Simulation summary

We ran r2SCAN on YbMg4S5 in R-3m and found that its pressure derivative of the highest zone-centre vibrational frequency is 5.30 cm⁻¹ per GPa, its mode Grüneisen parameter of the highest-frequency zone-center phonon is 1.05, its pressure coefficient of the highest-frequency Raman mode is 5.30 cm⁻¹ per GPa, its min. mode Gruneisen parameter at Γ (wavenumbers over 50 cm⁻¹) is 0.97, its hydrostatic bulk modulus is 76 GPa and its ω_max(Γ) without LO-TO splitting is 386 cm^-1.
We ran r2SCAN on NbB2 in R-3m and found that its pressure derivative of the highest zone-centre vibrational frequency is 4.74 cm⁻¹ per GPa, its mode Grüneisen parameter of the highest-frequency zone-center phonon is 1.59, its pressure coefficient of the highest-frequency Raman mode is 4.74 cm⁻¹ per GPa, its min. mode Gruneisen parameter at Γ (wavenumbers over 50 cm⁻¹) is 1.15, its hydrostatic bulk modulus is 282 GPa and its ω_max(Γ) without LO-TO splitting is 838 cm^-1.
We ran r2SCAN on BaPtF6 in R-3 and found that its pressure derivative of the highest zone-centre vibrational frequency is 3.60 cm⁻¹ per GPa, its mode Grüneisen parameter of the highest-frequency zone-center phonon is 0.27, its pressure coefficient of the highest-frequency Raman mode is 3.60 cm⁻¹ per GPa, its min. mode Gruneisen parameter at Γ (wavenumbers over 50 cm⁻¹) is 0.27, its hydrostatic bulk modulus is 44 GPa and its ω_max(Γ) without LO-TO splitting is 598 cm^-1.
When half-Heusler MgNiSb is calculated with r2SCAN, the pressure derivative of the highest zone-centre vibrational frequency is 5.02 cm⁻¹ per GPa, the mode Grüneisen parameter of the highest-frequency zone-center phonon is 1.82, the pressure coefficient of the highest-frequency Raman mode is 5.02 cm⁻¹ per GPa, the min. mode Gruneisen parameter at Γ (wavenumbers over 50 cm⁻¹) is 1.82, the hydrostatic bulk modulus is 93 GPa and the ω_max(Γ) without LO-TO splitting is 255 cm^-1.
We ran r2SCAN on CsKHfCl6 in F-43m and found that its pressure derivative of the highest zone-centre vibrational frequency is 8.33 cm⁻¹ per GPa, its mode Grüneisen parameter of the highest-frequency zone-center phonon is 0.33, its pressure coefficient of the highest-frequency Raman mode is 8.33 cm⁻¹ per GPa, its min. mode Gruneisen parameter at Γ (wavenumbers over 50 cm⁻¹) is 0.28 and its hydrostatic bulk modulus is 13 GPa.
We ran r2SCAN on Li7Si2 in P-3m1 and found that its pressure derivative of the highest zone-centre vibrational frequency is 12.94 cm⁻¹ per GPa, its mode Grüneisen parameter of the highest-frequency zone-center phonon is 1.05, its pressure coefficient of the highest-frequency Raman mode is 12.94 cm⁻¹ per GPa, its min. mode Gruneisen parameter at Γ (wavenumbers over 50 cm⁻¹) is 0.55 and its hydrostatic bulk modulus is 34 GPa.
We ran r2SCAN on Ca2YOF5 in P3m1 and found that its pressure derivative of the highest zone-centre vibrational frequency is 4.43 cm⁻¹ per GPa, its mode Grüneisen parameter of the highest-frequency zone-center phonon is 1.02, its pressure coefficient of the highest-frequency Raman-active mode is 4.43 cm⁻¹ per GPa, its min. mode Gruneisen parameter at Γ (wavenumbers over 50 cm⁻¹) is 0.54, its hydrostatic bulk modulus is 108 GPa and its ω_max(Γ) without LO-TO splitting is 469 cm^-1.
When TaBO4 in I41/amd is calculated with r2SCAN, the pressure derivative of the highest zone-centre vibrational frequency is 4.46 cm⁻¹ per GPa, the mode Grüneisen parameter of the highest-frequency zone-center phonon is 1.31, the pressure coefficient of the highest-frequency Raman mode is 4.46 cm⁻¹ per GPa, the min. mode Gruneisen parameter at Γ (wavenumbers over 50 cm⁻¹) is -4.49, the hydrostatic bulk modulus is 295 GPa and the ω_max(Γ) without LO-TO splitting is 1004 cm^-1.
When NaRhIrAs2 in I-4m2 is calculated with r2SCAN, the pressure derivative of the highest zone-centre vibrational frequency is 3.34 cm⁻¹ per GPa, the mode Grüneisen parameter of the highest-frequency zone-center phonon is 0.62, the pressure coefficient of the highest-frequency Raman mode is 3.34 cm⁻¹ per GPa, the min. mode Gruneisen parameter at Γ (wavenumbers over 50 cm⁻¹) is 0.02, the hydrostatic bulk modulus is 47 GPa and the ω_max(Γ) without LO-TO splitting is 253 cm^-1.
We ran r2SCAN on MgF2 in P-31m and found that its pressure derivative of the highest zone-centre vibrational frequency is 6.78 cm⁻¹ per GPa, its mode Grüneisen parameter of the highest-frequency zone-center phonon is 1.42, its pressure coefficient of the highest-frequency Raman-active mode is 6.78 cm⁻¹ per GPa, its min. mode Gruneisen parameter at Γ (wavenumbers over 50 cm⁻¹) is -1.04, its hydrostatic bulk modulus is 100 GPa and its ω_max(Γ) without LO-TO splitting is 475 cm^-1. As measured, MgF2 (P42/mnm) has a highest zone-centre phonon of 515 cm⁻¹ (polarized Raman scattering at room temperature).
When beta-Y2Si2O7 is calculated with r2SCAN, the pressure derivative of the highest zone-centre vibrational frequency is 4.74 cm⁻¹ per GPa, the mode Grüneisen parameter of the highest-frequency zone-center phonon is 0.63, the pressure coefficient of the highest-frequency Raman-active mode is 6.92 cm⁻¹ per GPa, the min. mode Gruneisen parameter at Γ (wavenumbers over 50 cm⁻¹) is -2.27, the hydrostatic bulk modulus is 145 GPa and the ω_max(Γ) without LO-TO splitting is 1081 cm^-1.
We ran r2SCAN on AlNbO3 in P-6m2 and found that its pressure derivative of the highest zone-centre vibrational frequency is 5.07 cm⁻¹ per GPa, its mode Grüneisen parameter of the highest-frequency zone-center phonon is 1.51, its pressure coefficient of the highest-frequency Raman mode is 5.07 cm⁻¹ per GPa, its min. mode Gruneisen parameter at Γ (wavenumbers over 50 cm⁻¹) is 0.67, its hydrostatic bulk modulus is 248 GPa and its ω_max(Γ) without LO-TO splitting is 829 cm^-1.